Simulation summary

| formula | space group | case | functional | remark | result | observed |
|---|---|---|---|---|---|---|
| IrMn3Ag2 | Pm | -2% (001) biaxial strain | PBEsol | - | net spin moment 0.55 μ_B/atom | - |
| V3O | I-42m | - | PBEsol | - | volume per atom 10.9 Å^3/atom | - |
| HfS2 | R-3m | - | r2SCAN+rVV10 | - | calculated smallest direct gap 2.140 eV | - |
| Au3Sn | Fm-3m | - | MACE-MPA-0 (machine-learned potential) | without LO-TO splitting | highest optical phonon frequency at Γ 91 cm^-1 | - |
| Cd3Zn2S5 | I-4m2 | - | LDA | - | enthalpy of formation -0.83 eV/atom | - |
| ZrTi2Si2 | P4/mbm | -3% uniaxial strain along [001] | PET-OMat-S (machine-learned potential) | - | strain energy 6.081 meV/atom; uniaxial stress (+ tensile, − compressive) -4.065 GPa | - |
| Ag7Cu | Fmmm | - | EAM (force field) | without LO-TO splitting | highest optical phonon frequency at Γ 183 cm^-1 | - |
| C24H12Cl4N4O2S8 | P-1 | under 3 GPa pressure | r2SCAN+D3(BJ) | - | unit-cell parameter a 3.503 Å; unit-cell parameter b 11.46 Å; lattice constant c 15.40 Å; ρ_calc 2.168 g/cc; nearest-neighbor distance averaged over all atoms 1.302 Å; shortest bond length from S to its first coordination sphere 1.708 Å | C24H12Cl4N4O2S8 (P-1): a = 3.757, b = 12.243, c = 15.804 Å (293.1 K, X-ray diffraction, on the paper's own axes) |
| SnSi7C3Ge5 | R3m | - | HSE06 | - | enthalpy of formation 0.37 eV/atom | - |
| ZnAl2SiN4 | I-42m | with the lattice vectors of ZnAl2GeN4 | PBEsol | - | bulk elastic modulus 168 GPa | - |
| TiGa7 | Fm-3m | - | OFR2 | - | volume per atom 16.4 Å^3/atom | - |
| K3NaAu2As2 | Pm | under 4 GPa pressure | HSE06 | - | unit-cell parameter a 5.837 Å; unit-cell parameter b 5.811 Å; lattice constant c 6.088 Å; ρ_calc 5.658 g/cc; nearest-neighbor distance averaged over all atoms 2.824 Å; shortest bond length from As to its first coordination sphere 2.485 Å | - |
| Ti2IrSi2 | P4/mbm | - | SevenNet-0 (machine-learned potential) | - | bulk elastic modulus 157 GPa | - |
| La2Ni4Sb2CN | C2/m | uniaxial [010] strain of +1.5%, laterally clamped | r2SCAN | - | nearest-neighbor distance averaged over all atoms 2.138 Å; shortest bond length from N to its first coordination sphere 1.893 Å; largest N–ligand distance in the first coordination shell 1.893 Å | - |
| Ga6Al2Se5S3 | P3m1 | - | vdW-DF | - | directional harmonic mean hole mass ⟨1/m_h*⟩⁻¹ 0.666 mₑ | - |
| SrPtGa2Pb | I4mm | under 10 GPa pressure | PBEsol | - | volume per atom 20.5 Å^3/atom | - |